monoclinic neodymium thulium sulfide NdTmS3 (P21/m) | r2SCAN+rVV10 | volume per atom: 22 Å3/atom
RbLiMoO4 (P63) | DFT-PBE | volume per atom: 19 Å3/atom
monoclinic barium zinc iron oxide Ba4Zn2Fe2O9 (C2) | DFT-r2SCAN | volume per atom: 16 Å3/atom
Ni3S2 (R-3c) | DFT-r2SCAN | volume per atom: 13 Å3/atom; vs measured: Ni3S2 (R32): volume 13.60 Å³/atom (diffraction)